Simulation summary

Calculations on ordered Sn0.5Ge0.5As (space group I-42d) with the relaxation of a second structure type (r2SCAN) yield a ΔE_g (DFT) for the transition to the α-NaFeO2-type phase of 0.00 eV and a volume difference of the α-NaFeO2-type polymorph relative to the original structure of -15.9 %. With r2SCAN, we obtain for Sc2Mn5 (space group P1) a calculated density of 5.11 g/cm³, a ΔE vs. competing phases of 12 meV per atom, an atomisation energy per atom of 3.57 eV per atom and a total density of states (TDOS) at E_F of 0.69 per eV per atom. Calculations on Co3ZnC (space group Pm-3m) with PBEsol yield a ΔH_f of -0.1 eV per atom. With r2SCAN, we obtain for Zr7N8 (space group P-1) a calculated density of 6.57 g/cm³, a ΔE vs. competing phases of 3 meV per atom, an atomisation energy per atom of 7.09 eV per atom and a total density of states (TDOS) at E_F of 0.23 per eV per atom. Measurements on LiFeP2O7 (P21) find an ordered moment of 4.6 μB (for Fe, at 1.5 K). Calculations on LiFeP2O7 (space group P2_1) with r2SCAN+U yield a maximum local moment m_max of 4.05 Bohr magnetons, a saturation magnetic polarisation J_s of 0.00 T and an energy of the lowest non-ferromagnetic order relative to the ferromagnetic state of -13 meV per magnetic atom. Calculations on ordered In0.2Al0.8N (space group I-4) with HSE06 yield a ΔH_f of -1.2 eV per atom. Calculations on La3V4O12 (space group I4/mmm) (double counting: following, bands: pbesol, kelvin: 600) with PBEsol+DMFT at 600 K, paramagnetic yield a gap in the paramagnetic DMFT spectral function of 0.0 eV, a m*/m_DFT from DMFT of 2.04, an electronic specific heat coefficient γ per formula unit from dynamical mean-field theory of 60.7 mJ/(mol K²), a maximum persistent local moment μ_loc (one Cartesian component, paramagnetic DMFT) of 0.67 Bohr magnetons and a largest DMFT instantaneous local moment m_inst along the spin quantisation axis of 1.64 Bohr magnetons. Calculations on CaY2S4 (space group Cmmm) with r2SCAN+rVV10 yield a magnetization M of 0.0 Bohr magnetons per atom. With r2SCAN, we obtain for AgNiO3 (110) (space group Cmmm) an E_surf of 0.9 J/m². With r2SCAN+U, we obtain for Cu3FeO3 (space group Pca2_1) a magnetization M of 0.0 Bohr magnetons per atom. With r2SCAN, we obtain for TiMnH (space group P4/mmm) (non-spin-polarized) a calculated density of 6.02 g/cm³, an atomisation energy per atom of 3.57 eV per atom and a total density of states (TDOS) at E_F of 0.187 per eV per atom. With HSE06, we obtain for Ga4VO8 (space group C2/m) a V/N of 11 A^3/atom. With r2SCAN+rVV10, we obtain for Cu3VS3 (space group P-1) a calculated density of 5.08 g/cm³ and an atomisation energy per atom of 4.32 eV per atom. With r2SCAN, we obtain for La6VN (space group P4/nmm) a V/N of 31 A^3/atom. With PBEsol, we obtain for Ni2Pd2H (space group P4/mmm) a maximum local moment m_max of 0.81 Bohr magnetons, a saturation magnetic polarisation J_s of 0.35 T, a magnitude of the spin polarisation of the Fermi-level density of states of 79 % and an energy of the lowest non-ferromagnetic order relative to the ferromagnetic state of 21 meV per magnetic atom. Calculations on BaMn4F11 (space group P2_1) with r2SCAN yield a V/N of 14 A^3/atom.